Simulation summary

With GGA-PBE, we obtain for rhombohedral KYS2 (No. 166) (remark: without LO-TO splitting) a highest-frequency Γ mode without LO–TO splitting of 265 cm⁻¹.
Calculations on orthorhombic Mg3HgO4 (No. 65) with PBE+D3(BJ) yield an electron effective mass of 0.22 m_0.
With PBE+D3(BJ), we obtain for ZnSiN2 (P-6m2) (remark: without LO-TO splitting) a highest-frequency Γ mode without LO–TO splitting of 720 cm⁻¹.
With GGA-PBE, we obtain for orthorhombic NiAuSn8 (No. 21) (-2.25% [010] uniaxial strain) an electronic density of states near the Fermi level (within about 0.2 eV) of 0.367 states/eV per atom.
Calculations on rock salt LiI (pressurized to 3 GPa) with B3LYP yield a calculated E_gap of 5.89 eV. Experimentally, LiI (Fm-3m) at ambient pressure has an optical gap of 5.94 eV (lowest exciton peak).
Calculations on tetragonal YSc2InN4 (No. 99) with GGA-PBE yield an elastic stiffness c13 of 110.4 GPa, an elastic stiffness c33 of 244.2 GPa, an elastic stiffness c44 of 122.7 GPa, a Hill-averaged Poisson ratio of 0.228, a polycrystalline P-wave velocity of 7.450 km/s and a vt (polycrystal) of 4.420 km/s.
Calculations on monoclinic HfO2 (P21/c) (-1.5% uniaxial strain along [100]) with TPSS yield a calculated minimum direct band gap of 4.143 eV. As measured, unstrained HfO2 (monoclinic, P21/c) has a smallest direct gap of 5.61 eV (powder, 300 K, diffuse reflectance).
Calculations on orthorhombic TiPdSi2 (No. 26) with GGA-PBE yield an electronic density of states near the Fermi level (within about 0.2 eV) of 0.425 states/eV per atom.
Calculations on rhombohedral V2WNb2C5 (No. 166) (-2% equibiaxial strain in (0001)) with GGA-PBEsol yield a strain perpendicular to the (0001) plane of 1.849 %.
Calculations on orthorhombic BaSiO3 (No. 38) (-1% equibiaxial strain in (001)) with GGA-PBEsol yield a first-shell O bond distance (max.) of 1.751 Å and a strain perpendicular to the (001) plane of 0.681 %.
Calculations on α-CsPbI3 (pressurized to 1 GPa) with GGA-PBEsol yield an a of 6.155 Å, a density ρ of 5.133 g cm⁻³, an average nearest-neighbor distance of 3.332 Å, a shortest Pb–neighbor distance in the first coordination shell of 3.078 Å, a first-shell Pb bond distance (max.) of 3.078 Å and a volume strain εV of -5.017 %. Experiment gives CsPbI3 (cubic perovskite, Pm-3m) at ambient pressure a = 6.289 Å.
With GGA-PBEsol, we obtain for monoclinic CsRbBi2F8 (No. 10) (-1% equibiaxial strain in (010)) (remark: doubtful) a harmonic mean of the directional hole effective masses of 1.972 m_0.
Calculations on 6H-ZnS (P63mc) (-4.5% uniaxial strain along [0001]) with GGA-PBE yield a volume of 19.7 Å^3/atom. Experiment gives unstrained ZnS (4-layer polytype, P63mc) a volume of 19.81 Å³/atom (diffraction).
Calculations on tetragonal Sn2SeTe (No. 123) with r²SCAN (remark: without LO-TO splitting) yield a highest-frequency Γ mode without LO–TO splitting of 71 cm⁻¹.
With PET-OMAD-S (machine-learned potential), we obtain for cubic Mo6GaSb (No. 200) a volume of 15.5 Å^3/atom.
Calculations on tetragonal Zr3Nb2C5 (No. 139) (pressurized to 5 GPa) with LAK yield an electronic density of states near the Fermi level (within about 0.2 eV) of 0.258 states/eV per atom.
Calculations on tetragonal Ba2TiSnO6 (No. 99) (-1% equibiaxial strain in (001)) with GGA-PBE yield an energy difference ΔE with respect to the unstrained lattice of 2.651 meV per atom and an average in-plane stress (σxx + σyy)/2 (tensile > 0) of -2.881 GPa.
With r²SCAN, we obtain for rhombohedral ScGaN2 (No. 166) (keeping the ScInN2 lattice) an electron effective mass of 0.58 m_0.
With GGA-PBE, we obtain for tetragonal TiNiCuCd (No. 99) (keeping the TiNiCuZn lattice) an average nearest-neighbor distance of 2.530 Å and a mean Cd-site bond distance (CN = 14) of 2.825 Å.
With SevenNet-0 (machine-learned potential), we obtain for orthorhombic BaSi (No. 63) (-3% equibiaxial strain in (001)) an energy difference ΔE with respect to the unstrained lattice of 7.504 meV per atom and an average in-plane stress (σxx + σyy)/2 (tensile > 0) of -1.328 GPa.
With CHGNet 0.3.0 (machine-learned potential), we obtain for tetragonal In2GaScN4 (No. 82) a volume of 14.6 Å^3/atom.
With SCAN, we obtain for RuIr3O8 (R-3) (remark: doubtful) an electronic density of states near the Fermi level (within about 0.4 eV) of 0.592 states/eV per atom.
Calculations on orthorhombic CuInO2 (No. 33) with r2SCAN+rVV10 (remark: doubtful: it includes the strain energy of another functional's geometry) yield an energy difference ΔE with respect to the P4mm phase of -163.4 meV per atom.
With MACE-MPA-0 (machine-learned potential), we obtain for trigonal CoPtCu (No. 156) (remark: not the ground state) a G_VRH of 73.47 GPa, a Hill Young's modulus EH of 194.6 GPa, an elastic stiffness c11 of 319.3 GPa, an elastic stiffness c12 of 138.0 GPa, an elastic stiffness c13 of 109.9 GPa and an elastic stiffness c33 of 305.9 GPa.